First-principles data

At the AM05 level, PZT 50/50 (R3m) (-3% uniaxial strain along [0001], other dimensions held) (remark: doubtful) shows an electron effective mass of 1.06 m_e.

At the PET-MAD-S 1.6 (machine-learned potential) level, Sc2InAl2N5 (R-3m) (+3% biaxial strain in the (0001) plane) shows a volume of 10.8 Å³/atom.

According to GGA-PBE, WMo (Cmme) (at 3 GPa) has a density of states within about 0.2 eV of the Fermi level of 0.547 states/eV per atom and a mean Fermi velocity of 7.437 10⁵ m/s.

According to r²SCAN, CsRbPtCl6 (F-43m) (at 8 GPa) has a hole mass (harmonic mean over directions) of 2.418 m_e.

At the HSE06@PBE level, Ga3AlN4 (P-43m) (-0.8% biaxial strain in the (001) plane) shows a calculated band gap of 3.68 eV. In experiments on Al0.25Ga0.75N (alloy), the optical gap is 4.2 eV (film, nanostructure, 10 K, approximate absorption edge, waveguide layer in GaN quantum dot heterostructure, photoluminescence excitation).

At the PET-MAD-S 1.6 (machine-learned potential) level, NbW4 (C2/m) shows a bulk modulus of 209 GPa.

At the LAK level, SiGe2 (P-3m1) shows a volume of 22.8 Å³/atom.

According to GGA-PBE, Al3As2Sb (I-4m2) (remark: doubtful) has an electron effective mass of 0.14 m_e.

According to HSE06@PBE, brizziite (sodium antimonate) has a calculated smallest direct gap of 4.700 eV. In experiments on NaSbO3 (R-3), the band gap is 3.6 eV (ilmenite).

At the r²SCAN level, GaB2N2As (P3m1) shows a density of states within about 0.2 eV of the Fermi level of 0.019 states/eV per atom.

According to GGA-PBEsol, In2SbCl (Pmn2_1) (+2% uniaxial strain along [010]) has an energy relative to the unstrained cell of 1.384 meV/atom and a uniaxial stress, positive in tension of 0.767 GPa.

At the HSE06+D3(BJ) level, MgHgH3F (Amm2) shows a calculated smallest direct gap of 1.612 eV.

According to DFT-LDA, Ba2CaWO6 (I4/m) (-1.5% biaxial strain in the (110) plane) (remark: doubtful) has an electron effective mass of 0.78 m_e.

At the GGA-PBEsol level, Zr4CAs4 (I4/mmm) (at 6 GPa) shows a calculated band gap of 0.00 eV.

At the PET-OMAD-S (machine-learned potential) level, cubic Ba2BiTaO6 (Fm-3m) shows a volume of 15.8 Å³/atom.

At the PET-OMat-S (machine-learned potential) level, TaNbAsP (Imm2) (+1.6% uniaxial strain along [010], other dimensions held) shows an energy relative to the unstrained cell of 3.880 meV/atom and a uniaxial stress, positive in tension of 4.535 GPa.

According to PBE0@PBE, MgZnO2 (P3m1) (-2% biaxial strain in the (0001) plane) has a calculated smallest direct gap of 4.067 eV. Experiment gives MgZnO2 (alloy, P63mc) a band gap of 4.5 eV (film).

At the PET-MAD-S 1.6 (machine-learned potential) level, Sr2PtTeO6 (I4/m) shows a volume of 13.5 Å³/atom.

According to revTPSS, beta-germanium nitride (started as P63) has an energy relative to the P63/m structure of 0.00 meV/atom.

At the GGA-PBE level, Pb2SnTiO6 (Amm2) shows a calculated smallest direct gap of 2.255 eV.

At the PET-OMat-S (machine-learned potential) level, YGaAlN3 (Cm) (+3% shear strain between [001] and [100]) shows an energy relative to the unstrained cell of 3.152 meV/atom and a shear stress of 2.579 GPa.

At the r²SCAN+rVV10 level, Mg2YPO6 (Cc) (on the lattice of Mg2YVO6) (remark: doubtful) shows a hole mass (harmonic mean over directions) of 3.490 m_e.

According to GGA-PBEsol, a 2D form of indium(I) iodide has a formation energy of -0.49 eV/atom.

According to PET-OMAD-S+D3(BJ) (machine-learned potential), In4Ga3As7 (R3m) (R3m order with 29% unlike pairs) has an elastic constant C44 of 24.15 GPa, a Poisson's ratio (Hill average) of 0.301, a Vickers hardness (empirical estimate) of 4.277 GPa, a longitudinal speed of sound in a polycrystal of 4.202 km/s, a transverse speed of sound in a polycrystal of 2.241 km/s and an elastic Debye temperature of 254.6 K.